formula & symmetry & case & measured & theory & remark & computed Eg^dir [eV] \\
\hline
2H-MoTe2 & P6_3/mmc, no. 194 & 2D slab, 2-layer & bulk MoTe2 (P63/mmc): smallest direct gap = 1.03 eV (room-temperature photoluminescence) & LDA & - & 1.175 \\
(10-11) R8 Si surface & R-3, no. 148 & 5.8 Å film with H-terminated surfaces & bulk Si (Fd-3m): smallest direct gap = 3.3 eV (approximate direct optical transition threshold) & PBE & - & 1.538 \\
(010) InAlGa2P4 surface & Cm, no. 8 & film thickness 4.0 Å & - & PBE & - & 2.139 \\
Sc4InN5 & Immm & (010) surface, 4.5 Å film & - & HSE06 & - & 2.190 \\
(11-20) 2H-SiC surface & P6_3mc, no. 186 & 7.7 Å film with H-terminated surfaces & bulk SiC (3C, F-43m): smallest direct gap = 6.0 eV (298 K) & PBE+D3(BJ) & - & 3.127 \\
(11-20) LaAgZnAs2 surface & P3m1, no. 156 & film thickness 6.4 Å & - & PBEsol & - & 0.524 \\
Cu2O & Pn-3m, no. 224 & - & band gap = 2.17 eV (300 K, direct) & HSE06 & - & 2.128 \\
MgZnO2 & P3m1, no. 156 & - & MgZnO2 (alloy, P63mc): band gap = 4.5 eV (film) & PBEsol & - & 1.624 \\
(10-11) Rb2CO3 surface & P6_3/mcm, no. 193 & film thickness 6.1 Å & - & PBE0@PBE & - & 4.499 \\
(11-20) wurtzite SiGe surface & - & 9.8 Å film with H-terminated surfaces & - & HSE06@PBE & - & 2.459 \\
InGaN2 & R-3m & - & In0.5Ga0.5N (alloy, wurtzite, P63mc): band gap = 1.75 eV (film, 295 K, optical absorption) & r2SCAN0 & - & 2.923 \\
(100) Ga2S3 surface & Imm2, no. 44 & film thickness 9.1 Å & bulk Ga2S3 (α, monoclinic, Cc): optical gap = 3.44 eV & HSE06 & - & 3.078 \\
WMo2S4Se2 & Cm, no. 8 & 2D slab, 2-layer & - & PBE+D3(BJ) & - & 1.517 \\
ZrTiO4 & Pmma & - & ZrTiO4 (alloy, Pbcn): band gap = 3.65 eV (diffuse reflectance at room temperature) & r2SCAN0 & - & 4.788 \\
(11-20) AgAlS2 surface & P3m1, no. 156 & film thickness 8.7 Å & bulk AgAlS2 (I-42d): band gap = 3.13 eV (single crystal, room-temperature gap) & PBE & - & 1.458 \\
CsBiF6 & - & slab cut parallel to the (11-20) plane, thickness ≈ 8 Å & - & HSE06@PBE & - & 5.584 \\
(11-20) RbLuOS surface & R3m, no. 160 & film thickness 5.5 Å & - & HSE06@PBE & - & 2.954 \\
BN & Fmm2, no. 42 & 2D slab, 3-layer & BN (hexagonal (h-BN), P63/mmc): smallest direct gap = 6.45 eV (film, doped, 300 K, photocurrent excitation spectroscopy) & r2SCAN & - & 4.805 \\
B4 ZnO & - & - & band gap = 3.2 eV (bulk) & PBEsol & - & 0.907 \\
InSb & - & slab cut parallel to the (110) plane, thickness ≈ 9 Å & - & HSE06@PBE & - & 1.328 \\
Bi4S3Se3 & Pm & - & - & PBE0@PBE & - & 2.281 \\
(10-10) wurtzite BP surface & - & film thickness 8.3 Å & BP (F-43m): smallest direct gap = 4.25 eV (film, photo- and electroreflectance) & HSEsol & - & 2.540 \\
YScN2 & P4/mmm & (110) surface, 4.7 Å film & - & AM05 & - & 0.235 \\
GeSb2Se4 & R3m, no. 160 & - & - & vdW-DF2 & doubtful & 0.399 \\